First-principles data

At the PBEsol level, α-LiGaO2 in R-3m (+2.4% uniaxial strain along [11-20], other dimensions held) shows a hole eff. mass (directional harmonic avg.) of 1.563 m_e, an elastic strain energy of 4.681 meV/atom and a tension-positive uniaxial stress of 7.410 GPa.

At the PBEsol level, tetragonal ZrO2 in P42/nmc, No. 137 shows an average volume per atom of 11.1 A^3/atom. Experimentally, it has a volume of 11.16 Å³/atom (diffraction).

At the LDA level, tetragonal TaLaO4 in P-4m2, No. 115 (cell parameters taken from YTaO4) shows a hole eff. mass (directional harmonic avg.) of 1.110 m_e.

At the PBEsol level, orthorhombic TiGeSi in F222, No. 22 shows a formation enthalpy of -0.57 eV atom⁻¹.